Calculated properties

| Formula | Symmetry | Method | Heat of formation [eV/atom] | measured |
|---|---|---|---|---|
| NaGaSiO4 | P6_3, #173 | DFT (r2SCAN) | -2.52 | - |
| strontium lanthanum iron oxide SrLa2Fe2O7 | I4mm, #107 | r2SCAN+U | -2.86 | - |
| Ti5RhIr6 intermetallic | Immm, #71 | DFT (r2SCAN) | -0.90 | - |
| lithium zinc platinum oxide Li3Zn2PtO6 | C2/m, #12 | DFT (r2SCAN) | -1.53 | - |
| CrIrTe | Amm2 | r2SCAN+rVV10 | -0.22 | - |
| Mg3CoRh2Sn3 | P-62m | DFT (r2SCAN) | -0.32 | - |
| Sc8RhIn3 intermetallic | P6_3mc, #186 | DFT (r2SCAN) | -0.55 | - |
| NaNiP3O9 | R3, #146 | r2SCAN+U | -2.31 | - |
| CaAtCl | C2/m, #12 | r2SCAN+rVV10 | -2.17 | - |
| lanthanum tungsten oxide La2WO6 | P2_1/c, #14 | DFT (r2SCAN) | -3.21 | La2WO6 (phase not stated): formation enthalpy = -2807 kJ/mol |
| cerium nickel protactinium sulfide CeNiPaS4 | P-1, #2 | DFT (r2SCAN) | -1.75 | - |
| rubidium magnesium bismuth antimonide RbMg4Bi2Sb | P4/mmm, #123 | r2SCAN+rVV10 | -0.52 | - |
| Co8N | Fm-3m | DFT (r2SCAN) | 0.08 | - |
| scandium cobalt phosphide ScCo2P2 | P-3m1, #164 | DFT (r2SCAN) | -0.93 | - |
| potassium promethium samarium sulfide K2PmSmS4 | P2/m, #10 | r2SCAN+rVV10 | -2.17 | - |
| potassium copper rhodium bromide K2CuRhBr6 | Fm-3m, #225 | r2SCAN+rVV10 | -1.04 | - |
| lithium manganese tin selenide Li4MnSn2Se7 | Cc, #9 | r2SCAN+rVV10 | -0.95 | - |
| ZnRuTeO6 | P42nm | DFT (r2SCAN) | -1.24 | - |
| Sc6Au5Sn intermetallic | Immm, #71 | DFT (r2SCAN) | -0.81 | - |
| beta-bismuth(III) fluoride | - | DFT (r2SCAN) | -2.61 | formation enthalpy = -899.6 kJ/mol (solution calorimetry) |
| SrCu7Zn5 intermetallic | Imm2, #44 | DFT (r2SCAN) | -0.07 | - |
| PtBi2 | Pbca | r2SCAN+rVV10 | -0.27 | - |
| manganese gold nitride Mn2AuN | P6_3/mmc, #194 | DFT (r2SCAN) | -0.46 | - |
| C6H16FeN2O6P2 | P-1 | r2SCAN+rVV10 | -0.39 | - |
| lead(II) perrhenate | P31m, #157 | DFT (r2SCAN) | -1.75 | - |
| calcium cobalt ruthenium carbide CaCoRuC2 | I-4m2, #119 | DFT (r2SCAN) | 0.03 | - |
| CsYP2Se5S2 | C2 | r2SCAN+rVV10 | -0.90 | - |
| HfZr2C2 | Immm | DFT (r2SCAN) | -0.83 | - |
| Ca4GeBi | C2/c, #15 | DFT (r2SCAN) | -0.73 | - |
| ScPd4Sn intermetallic | C2/m, #12 | DFT (r2SCAN) | -0.71 | - |
| manganese ruthenium silicide MnRuSi | Pnma, #62 | DFT (r2SCAN) | -0.53 | - |
| Na2SnSe3 | P21/c | r2SCAN+rVV10 | -0.92 | - |